formula & space group & theory & result & observed \\
\hline
α-PdBi$_2$ & C2/m & PBEsol with spin–orbit coupling & plasma frequency ω$_p$ 3.7 eV; root-mean-square Fermi velocity 0.61 ×10⁶ m/s; density of states at the Fermi level for both spins 0.36 per eV per atom; EPC constant λ 0.51; transport electron-phonon coupling constant 0.51; phonon energy ħω where cumulative λ$_{tr}$(ω) reaches λ$_{tr}$/2 7.6 meV & electron–phonon coupling constant = 0.54 (alpha, monoclinic centrosymmetric, single crystal, by McMillan's formula, heat capacity with McMillan analysis) \\
Ba$_4$InSbO$_8$ & Cmmm & DFT-r2SCAN & energy above the hull (EAH) 0.0 meV/atom; cohesive energy 5.12 eV atom⁻¹; ρ 6.54 g/cc; ΔH$_f$ (incl. SOC) -2.561 eV atom⁻¹ & - \\